First-principles data

According to r2SCAN+rVV10, the random-alloy phase of ZnSn₀.₅Si₀.₅As₂ (I4̄2d, no. 122) has a volume of 23.1 Å³/atom.

According to DFT (r2SCAN), ZrMo2O8 (C2/c) has a volume of 13.1 Å³/atom. Experiment gives it a volume of 13.00 Å³/atom (diffraction).

At the r2SCAN+rVV10 level, a random alloy of Hf0.619W0.381Se2 (P-3m1) shows a volume of 23.6 Å³/atom.

According to DFT (r2SCAN), BaSr3In (P21/c) has a volume of 49.5 Å³/atom.

At the DFT (r2SCAN) level, Y₆MnGe₂S₁₄ (P3, no. 143) shows a volume of 21.2 Å³/atom.

At the DFT (r2SCAN) level, the random-alloy phase of Lu₀.₃₇₅Bi₀.₆₂₅VO₄ (I4₁/amd, no. 141) shows a volume of 13.7 Å³/atom.

According to DFT (r2SCAN), the random-alloy phase of (Ga₀.₉₇₉Lu₀.₀₂₁)₂O₃ (C2/m, no. 12) has a volume of 10.6 Å³/atom.

At the DFT (r2SCAN) level, MoAl₃ (C2/m, no. 12) shows a volume of 15.0 Å³/atom. Experimentally, MoAl3 (Cm) has a volume of 15.11 Å³/atom (diffraction).

At the r2SCAN+rVV10 level, CsAgI2Br6 (P1) shows a volume of 36.6 Å³/atom.

According to DFT (r2SCAN), the random-alloy phase of W₁.₂₅Ta₃.₇₅Si₃ (I4/mcm, no. 140) has a volume of 15.4 Å³/atom.

At the DFT (r2SCAN) level, the random-alloy phase of Zr₀.₉₃₈V₀.₀₆₂O₂ (P2₁/c, no. 14) shows a volume of 11.7 Å³/atom.

According to DFT (r2SCAN), the random-alloy phase of W₀.₂₅Fe₀.₇₅ (Im3̄m, no. 229) has a volume of 12.7 Å³/atom.

According to r2SCAN+rVV10, Ba₂RhSn (R3m, no. 160) has a volume of 40.7 Å³/atom.

At the DFT (r2SCAN) level, the random-alloy phase of Mg₀.₇₅Cu₀.₂₅WO₄ (P2/c, no. 13) shows a volume of 10.9 Å³/atom.

According to DFT (r2SCAN), a random alloy of SrCaSiO4 (P21/c) has a volume of 13.2 Å³/atom.

At the DFT (r2SCAN) level, a random alloy of Ge0.119Ti0.881O2 (P42/mnm) shows a volume of 10.3 Å³/atom.

At the r2SCAN+rVV10 level, CdCl₂ (P3̄m1, no. 164) shows a volume of 24.7 Å³/atom. Measurements on CdCl2 (R-3m) find a volume of 24.94 Å³/atom (diffraction).

According to r2SCAN+U, a random alloy of SrMo0.25Ge0.75O3 (Pm-3m) has a volume of 11.5 Å³/atom.

At the DFT (r2SCAN) level, Cu₃Co(PO₄)₄ (Pm, no. 6) shows a volume of 12.2 Å³/atom.

According to DFT (r2SCAN), a random alloy of Gd0.667Y2.333GaO6 (Cmc21) has a volume of 13.4 Å³/atom.

According to DFT (r2SCAN), Ti₂S (Pnnm, no. 58) has a volume of 14.6 Å³/atom. Experiment gives it a volume of 14.72 Å³/atom (diffraction).

According to DFT (r2SCAN), the random-alloy phase of LaSc₀.₅Pd₀.₅O₃ (Pnma, no. 62) has a volume of 13.2 Å³/atom.

At the DFT (r2SCAN) level, the random-alloy phase of Ba₀.₂₃₈Pb₀.₇₆₂TiO₃ (P4mm, no. 99) shows a volume of 13.1 Å³/atom.

According to r2SCAN+rVV10, the random-alloy phase of SnSeTe (Te fraction 0.5) (Pnma, no. 62) has a volume of 29.9 Å³/atom.